Calculated properties

ZrGe7 (space group Cmcm) by DFT-r2SCAN → volume per atom 21.5 A^3/atom
La4CoC3 (space group Pm-3m) by DFT-r2SCAN → volume per atom 20.6 A^3/atom
ZnGa2SiS6 (space group P2) by r2SCAN+rVV10 → volume per atom 20.8 A^3/atom
NbMoMn3P5 (space group C222_1) by r2SCAN+rVV10 → volume per atom 14.7 A^3/atom
thorium ditelluride (ThTe2) (space group P-3m1) by r2SCAN+rVV10 → volume per atom 40.0 A^3/atom
Cu2MnAl Heusler alloy (space group Fm-3m) by DFT-r2SCAN → volume per atom 12.9 A^3/atom; vs experiment: volume = 13.17 Å³/atom (diffraction)
KSbTeSe (space group P2_1/c) by vdW-DF-cx → volume per atom 33.0 A^3/atom
BiGaO2 (space group P-3) by r2SCAN+rVV10 → volume per atom 16.4 A^3/atom
Rh2WO6 (space group P4_2/mnm) by r2SCANh → volume per atom 10.7 A^3/atom
CaAg2VO4 (space group P4_2/mcm) by r2SCAN+U → volume per atom 16.1 A^3/atom
CuCoIn2Se5 (space group P1) by r2SCAN+rVV10 → volume per atom 23.2 A^3/atom
Mg2Fe2Se5 (space group C2/m) by r2SCAN+rVV10 → volume per atom 23.1 A^3/atom
MgInN (space group P-3m1) by DFT-r2SCAN → volume per atom 16.0 A^3/atom
TlYNbO2 (space group P1) by DFT-r2SCAN → volume per atom 18.1 A^3/atom
FeGeTe3 (space group Pmn21) by r2SCAN+rVV10 → volume per atom 24.2 A^3/atom
NaSrVO4 (space group Cmcm) by DFT-r2SCAN → volume per atom 15.3 A^3/atom
La2FeTe4 (space group P21/m) by r2SCAN+rVV10 → volume per atom 29.2 A^3/atom
Co3ZnGa3 (space group Pmmm) by DFT-r2SCAN → volume per atom 12.9 A^3/atom
TiW3Si2 (space group Fdd2) by DFT-r2SCAN → volume per atom 14.5 A^3/atom
Co3Ni4Pt (space group P4/mmm) by DFT-r2SCAN → volume per atom 11.4 A^3/atom
BiGa2O5 (space group P21/c) by r2SCAN+rVV10 → volume per atom 12.0 A^3/atom
CoAlB3O7(OH) (space group Fmm2) by DFT-r2SCAN → volume per atom 7.1 A^3/atom
Na2FeAlMo2O10 (space group P-1) by r2SCAN+U → volume per atom 12.1 A^3/atom
CuGa2RhS5 (space group P1) by r2SCAN+rVV10 → volume per atom 18.9 A^3/atom
Au3SbSe4 (space group Pm-3m) by r2SCAN+rVV10 → volume per atom 21.1 A^3/atom
Y4Ge (space group P2_1/c) by DFT-r2SCAN → volume per atom 29.8 A^3/atom
DyMnSi (space group Pnma) by DFT-r2SCAN → volume per atom 19.0 A^3/atom
Pt4CuSb3 (space group Pbam) by r2SCAN+rVV10 → volume per atom 18.3 A^3/atom
Sr2ScO3Cl (space group P-421m) by r2SCAN+rVV10 → volume per atom 16.6 A^3/atom
Rb3Fe2GaO6 (space group P2_1) by DFT-r2SCAN → volume per atom 16.6 A^3/atom
CuHfF2 (space group P-4) by DFT-r2SCAN → volume per atom 12.9 A^3/atom
HfMo2Mn (space group P1) by DFT-r2SCAN → volume per atom 17.2 A^3/atom